Computed values

We ran DFT-PBEsol on Cs2MgF4 [I4/mmm] (at 2 GPa) and found that its computed smallest direct gap is 6.743 eV.

We ran MS2 on TaV2MoS6 [R3] (remark: not the ground state; doubtful: it includes the strain energy of another functional's geometry) and found that its formation energy is -0.9 eV per atom.

We ran DFT-r2SCAN on LuAgSe2 [P2_12_12_1] (+2.4% uniaxial strain along [100]) and found that its lattice constant a is 4.246 Å, its lattice constant b is 6.773 Å, its lattice constant c is 13.47 Å, its density is 7.556 g/cm³, its mean distance to the nearest neighbour is 2.734 Å and its shortest distance from Se to its first shell of neighbours is 2.707 Å. When unstrained LuAgSe2 (orthorhombic, AgErSe2 type, P212121) is measured, the density is 7.64 g/cm³ (X-ray density).

When Ga5AlN6 [Cm] (at 5 GPa) is calculated with PET-MAD-S 1.6 (machine-learned potential), the volume is 11 Å³ per atom.

We ran DFT-r2SCAN on Fe7W [Im-3m] and found that its computed band gap is 0.0 eV.

We ran DFT-PBEsol on PdNiGeSi [Pmn21] (-0.8% biaxial strain in the (001) plane) and found that its computed band gap is 0.0 eV.

We ran rVV10 on WMoTe4 [P-6m2] (+0.8% uniaxial strain along [1-100]) and found that its volume is 27 Å³ per atom.

When CdHgZn2Te4 [P3m1] is calculated with DFT-PBEsol, the density is 6.405 g/cm³, the mean distance to the nearest neighbour is 2.692 Å, the lattice constant a is 4.418 Å, the lattice constant c is 14.63 Å and the mean distance from the Te site to its 4 nearest neighbours is 2.721 Å.

We ran DFT (LDA) on Ga4TeSe2S [P3m1] and found that its volume is 24 Å³ per atom.

We ran DFT (LDA) on chalcopyrite copper gallium sulfide and found that its computed band gap is 0.6 eV. Experimentally, it has a band gap of 2.53 eV (chalcopyrite, 298 K, direct).

We ran HSE06@PBE on Al3NO3 [R-3m] (+1% uniaxial strain along [0001]) and found that its computed band gap is 5.7 eV.

When HfZrCl8 [P2] (+1.5% biaxial strain in the (001) plane, other dimensions held) is calculated with r2SCAN+D3(BJ), the energy relative to the unstrained cell is 0.802 meV/atom and the mean in-plane stress, positive in tension is 0.539 GPa.

When Fe2Co3Ni3 [P4mm] (+3% biaxial strain in the (001) plane) is calculated with EAM (force field), the energy relative to the unstrained cell is 5.030 meV/atom and the mean in-plane stress, positive in tension is 1.705 GPa.

When AuBiH4 [Cmmm] (at 4.5 GPa) is calculated with DFT (LDA), the volume is 11 Å³ per atom.

We ran MEAM (force field) on face-centered cubic platinum and found that its bulk modulus is 289 GPa. Experiment gives it a bulk modulus of 280.1 GPa (single crystal, adiabatic).

When HgBa2CuO4 [P4/mmm] is calculated with RPBE+U, the density of states within about 0.2 eV of the Fermi level is 0.088 states/eV per atom.

We ran DFT (LDA) on VPtS4 [P2/m] and found that its formation energy is -0.8 eV per atom.

We ran DFT-r2SCAN on Mg4HfZrO8 [C2/m] (remark: doubtful) and found that its hole mass (harmonic mean over directions) is 1.825 m_e.

When Pb6Sn2Se3Te5 [Amm2] is calculated with GFN1-xTB (tight binding), the volume is 27 Å³ per atom.

When SiO2 [Pccn] is calculated with DFT-PBEsol, the formation energy is -2.9 eV per atom. Measurements on SiO2 (phase not stated) find a formation enthalpy of -910.9 kJ/mol (298 K).

We ran DFT-PBEsol on 2H-copper indium oxide (+1.6% biaxial strain in the (11-20) plane) and found that its lattice constant a is 3.337 Å, its lattice constant c is 11.72 Å, its density is 6.281 g/cm³, its mean distance to the nearest neighbour is 1.931 Å, its shortest distance from In to its first shell of neighbours is 2.190 Å and its longest distance from In to its first shell of neighbours is 2.217 Å.

When calcium hydride (CaH2) [P4_2/mnm] (at 16 GPa) is calculated with DFT-PBEsol, the lowest optical phonon at the zone centre (negative if imaginary) is -625.9 cm⁻¹.

We ran DFT (LDA) on silver orthoborate (Ag3BO3) [R32] (+2.4% uniaxial strain along [0001], other dimensions held) (remark: doubtful: the average over energy may be far from the value at the Fermi level itself, and can even change the other way) and found that its density of states within about 0.2 eV of the Fermi level is 0.238 states/eV per atom.

We ran r2SCAN+rVV10 on PbGe [F-43m] (+1.6% uniaxial strain along [111], other dimensions held) and found that its computed band gap is 0.0 eV.